DFT results

## LaKGeS4 (P2_1, No. 4), neutral antisite germanium on the sulfur sublattice (GeS) (site 4 of 4), periodic cell with 28 atoms
r2SCANh results
remark: doubtful
theoretical widest gap near the Fermi level: 1.232 eV
lab value: undoped LaKGeS4 (monoclinic, P21): band gap 3.4 eV

## V2HfSrO8 (C2/m, No. 12)
DFT-r2SCAN results
theoretical widest gap near the Fermi level: 3.467 eV
theoretical gap between filled and empty levels: 3.467 eV

## 3C-aluminium nitride, cobalt-for-aluminum substitution (CoAl), 1 out of 27
TASK results
remark: doubtful
theoretical widest gap near the Fermi level: 1.472 eV
lab value: undoped AlN (zincblende, F-43m): band gap 5.4 eV (0 K)

## beta-tellurium(VI) oxide
QSGW results
theoretical widest gap near the Fermi level: 4.340 eV
theoretical gap between filled and empty levels: 4.340 eV
lab value: band gap 3.1 eV (reanalysis of a published diffuse reflectance spectrum)